Calculated properties

## beta-molybdenum disilicide (space group No. 180)
r2SCAN meta-GGA results
formation energy from the elements: -0.44 eV per atom
experimental value: MoSi2 (I4/mmm): formation enthalpy = -132 kJ/mol (298 K, Knudsen effusion)

## SrUZrS₆ (space group No. 163)
r2SCAN+rVV10 results
formation energy from the elements: -1.70 eV per atom

## Sc₃AuGa₅ (space group No. 189)
r2SCAN meta-GGA results
formation energy from the elements: -0.69 eV per atom

## ZrRh₃Ge₂ (space group No. 194)
r2SCAN meta-GGA results
formation energy from the elements: -0.81 eV per atom